DFT results

HSE06 predicts that Ga6P3SbAs2 (space group Cm) has a calculated band gap of 0.96 eV. rVV10 gives epsilon-indium monoselenide (ε_[11-20] = +0.5%, uniaxial) a calculated band gap of 0.00 eV. Experimentally, unstrained InSe (P-6m2) has a band gap of 1.31 eV (4 K, near-band-edge photoluminescence peak).